Calculations on a 2D slab of CuTe (biaxial strain ε∥ = +3%) with DFT (PBE) (remark: without LO-TO splitting) yield a top zone-centre optical mode of 177 cm-1. Calculations on FeBi2CoO6 (space group C2/m, #12) with DFT (PBEsol) (remark: doubtful) yield a highest spin magnetic moment among all atomic sites of 2.656 μB. Calculations on MgCd2SSe2 (space group I-4m2, #119) with SevenNet-l3i5 (machine-learned potential) (remark: without LO-TO splitting) yield a top zone-centre optical mode of 281 cm-1. Calculations on Sn2Ag3Ni3 (space group Pm, #6) (biaxial ε∥ = +1%, (001) plane) with DFT (PBEsol) yield a DOS near EF (about ±0.2 eV) of 0.524 states/eV per atom, an E_strain of 1.825 meV per atom and a mean in-plane normal stress in the tension-positive convention of 1.978 GPa. Calculations on cubic TaBiBa2O6 (space group Fm-3m, #225) (ε_[001] = -1.5%, uniaxial) with PET-MAD-S 1.6+D3(BJ) (machine-learned potential) yield a volume per atom of 15.6 Å^3/atom. With PBE0@PBE, we obtain for InGa4AlN6 (space group P3m1) (-2% uniaxial strain along [0001]) a calculated minimum vertical band gap of 3.055 eV. Calculations on TaBa2ScO6 (space group Pmm2, #25) with HSEsol yield a calculated VBM–CBM gap of 2.62 eV. When TaBa2ScO6 (Fm-3m) is measured, the band gap is 4.66 eV (powder, diffuse reflectance). With PET-OMat-S (machine-learned potential), we obtain for Mo2Nb3WC3 (space group P3m1, #156) (remark: without LO-TO splitting) a top zone-centre optical mode of 639 cm-1. With PET-OMAD-S (machine-learned potential), we obtain for Ge2SSe (space group P4/mmm, #123) (remark: without LO-TO splitting) a top zone-centre optical mode of 117 cm-1. Calculations on ZnCdSeTe (space group R3m, #160) (biaxial ε∥ = -1.2%, (10-10) plane) with Stillinger-Weber (force field) yield a volume per atom of 27.7 Å^3/atom. With GFN1-xTB (tight binding), we obtain for Ga5Al2P2As5 (space group R3m) a bulk elastic modulus of 60 GPa. Calculations on Fe5B2Si (space group I4/mcm, #140) with DFT (PBE) yield a volume per atom of 9.8 Å^3/atom.